PBEsol run on chrome carbide (Cmcm), (110) surface plane, 10.7 Å film finished: calculated band gap = 0.00 eV; vs observed: bulk Cr3C2 (Pnma): band gap = 0 eV (metallic, no gap)
HSEsol run on Sc3Zn7Ga2 (C2/m), (100) surface, 4.2 Å film finished: calculated band gap = 0.00 eV
PBEsol+D3(BJ) run on In2O3 (C2/m) finished: calculated band gap = 0.74 eV; vs observed: In2O3 (Ia-3): optical gap = 3.75 eV (direct, undoped)
HSE06 run on rubidium hafnium chloride, (10-11) thin film, about 12 Å thick ({111} on the underlying cubic axes), with K for the outermost Rb (remark: doubtful: the cells may differ in a second way, such as a distortion that only some of them made, so their differences needn't come from the stated change) finished: calculated band gap = 5.71 eV
r2SCAN+rVV10 run on In3Se (R-3m) finished: calculated band gap = 0.00 eV
PBEsol+DMFT run on Fe2LaSi (R-3m), (11-20) surface plane, 4.0 Å film finished: calculated band gap = 0.00 eV
HSE06 run on Ga6Hf10C (P-31m), (11-20) surface plane, 7.9 Å film finished: calculated band gap = 0.00 eV
HSE06 run on CaSr5O6 (C2/m), (010) surface plane, 16.1 Å film finished: calculated band gap = 2.85 eV
r2SCAN run on AgPdO2 (P2/m) finished: calculated band gap = 0.20 eV
HSE06 run on Cu4Zn2Si2TeSe7 (P1) finished: calculated band gap = 1.41 eV
HSE12s run on NiAg7 (Fmmm) finished: calculated band gap = 0.00 eV
r2SCAN+rVV10 run on nickel chloride (P6_3mc) finished: calculated band gap = 2.22 eV; vs observed: NiCl2 (R-3m): band gap = 4.7 eV (single crystal, 100 K, photoconductivity)
HISS run on ZnCoMn2 (P4mm), (110) surface plane, 8.0 Å film finished: calculated band gap = 0.00 eV
RS-DDH run on Cu2BaO2 (I4_1/amd) finished: calculated band gap = 2.80 eV
r2SCAN run on LaRhGa (P-62m), (10-10) surface, 12.3 Å film finished: calculated band gap = 0.00 eV
HSE12s run on CoNi2Al2, (001) film, about 7 Å thick (on the ordered crystal's own axes) finished: calculated band gap = 0.00 eV